At the optB88-vdW level, a sheet of 2H-SnS2 (P-3m1) (4 layers) shows an electron affinity of 5.55 eV. When SnS2 (P-3m1) is measured, the electron affinity is 4.16 eV (single crystal, 300 K, slight surface contamination, possible band bending, XPS and IPES).

According to DFT (PBEsol), the Co-Pd compound Co<sub>6</sub>Pd (No. 12) has a magnetic moment of 1.50 μB/atom.

According to DFT (PBE), the (100) surface of HfTiO4 (I-4m2) (3.9 Å film) has an electron affinity of 3.41 eV.

According to hybrid DFT (HSE06), a 2D form of tungsten molybdenum sulfide (WMo<sub>2</sub>S<sub>6</sub>) (No. 8) (number of layers: 1) has a theoretical band gap of 2.21 eV.

At the DFT (PBEsol) level, the (11-20) face of indium gallium aluminum arsenide (In<sub>2</sub>GaAl<sub>2</sub>As<sub>5</sub>) (No. 160) (t<sub>film</sub> = 4.1 Å) shows a theoretical smallest direct gap of 1.759 eV.

According to DFT (PBE), the (001) face of high-temperature clinoenstatite (MgSiO<sub>3</sub>) (t<sub>film</sub> = 7.4 Å) has a theoretical band gap of 2.59 eV. Experiment gives bulk MgSiO3 (enstatite, Pbca) a band gap of 8.8 eV (300 K, normal-incidence specular reflectance).

According to HSE06@PBE, Al<sub>2</sub>GeSiO<sub>7</sub> (No. 8) has a theoretical smallest direct gap of 5.572 eV.

According to DFT (PBEsol), the (10-10) face of palladium telluride (PdTe<sub>2</sub>) (No. 164) (t<sub>film</sub> = 3.5 Å) has a surface energy of 0.36 J/m2.

According to vdW-DF2, the neutral hafnium self-interstitial in hafnium telluride (HfTe<sub>2</sub>) (No. 164) ((0001) biaxial strain ε = +1.2%, 27-atom cell, Te-rich limit) (remark: doubtful: it includes the strain energy of another functional's geometry) has a formation energy of 3.42 eV.

According to GW (G₀W₀@PBE), B<sub>2</sub>PN (No. 115) has a theoretical band gap of 1.32 eV.

At the DFT (PBEsol) level, ordered Ge<sub>0.5</sub>Sn<sub>0.5</sub>O<sub>2</sub> (No. 65) shows a lattice constant a of 6.449 Å, a lattice constant b of 6.561 Å, a lattice constant c of 3.061 Å, a density of 6.548 g/cm³, a mean distance to the nearest neighbour of 1.928 Å and a shortest distance between two atoms of 1.881 Å.

According to DFT (PBEsol), substitutional zinc on the aluminum site in magnesium indium aluminum oxide (MgInAlO<sub>4</sub>) (No. 74) (substitution level 1/4) (remark: doubtful: the moment doesn't fit the electron count, so bands are partly filled on this k-mesh) has a net spin moment of the cell of 0.622 μB and a largest spin moment on one atom of 0.071 μB.

According to PBE+D3(BJ), Bi substituting for Mo (site 1 of 3) in Mo3ReS8 (Pmm2) (1 in 6) has a substitution energy of 5.81 eV.

At the DFT (PBE) level, the (100) face of CsO<sub>3</sub>Cl (No. 31) (t<sub>film</sub> = 6.6 Å) shows an electron affinity of 1.12 eV.

According to PET-MAD-S 1.6 (machine-learned potential), Na<sub>2</sub>Au<sub>2</sub>TeSe (No. 99) has a volume of 23.6 Å³/atom.

At the WC level, the (001) surface of Fe (Fm-3m) (5.5 Å film) shows a magnetic moment of 2.51 μB/atom.

At the MACE-MPA-0 (machine-learned potential) level, the (11-20) face of Ga<sub>3</sub>PAsSb (No. 156) (t<sub>film</sub> = 6.1 Å) shows a surface energy of 0.49 J/m2.

At the AM05 level, a neutral missing oxygen atom (site 2 of 3) in SiO<sub>2</sub> (No. 2) (36-atom supercell) shows a theoretical widest gap near the Fermi level of 5.632 eV and a theoretical gap between filled and empty levels of 5.632 eV. When undoped SiO2 (quartz, P3121) is measured, the band gap is 9.0 eV (approximate).

At the optB88-vdW level, a neutral Te-on-In antisite in InSbTe3 (R3m) (35-atom cell, from the pure elements) (remark: doubtful: it includes the strain energy of another functional's geometry) shows a formation energy of 1.09 eV.

According to PET-OMAD-S (machine-learned potential), C49 TiSi<sub>2</sub> has a formation energy of -0.67 eV/atom. When TiSi2 (Fddd) is measured, the formation enthalpy is -170.9 kJ/mol (powder, high-temperature calorimetry).

At the DFT (PBEsol) level, the (100) face of orthorhombic OsB<sub>2</sub> (t<sub>film</sub> = 8.7 Å) shows a density of states within about 0.2 eV of the Fermi level of 0.255 states/eV per atom.

At the EAM (force field) level, the (010) face of Ni-Ag-Al compound NiAgAl<sub>2</sub> (No. 12) (t<sub>film</sub> = 8.5 Å) shows a surface energy of 1.27 J/m2.

At the AM05 level, Nb substituting for Ti in BaSrTi2O6 (Amm2) (1 in 8) (remark: doubtful: it includes the strain energy of another functional's geometry) shows a substitution energy of 1.22 eV.

According to DFT (PBE), Ta substituting for Zr (site 2 of 2) in HfZr3O8 (P-4m2) (16.7% Ta) (remark: doubtful) has a largest spin moment on one atom of 0.573 μB.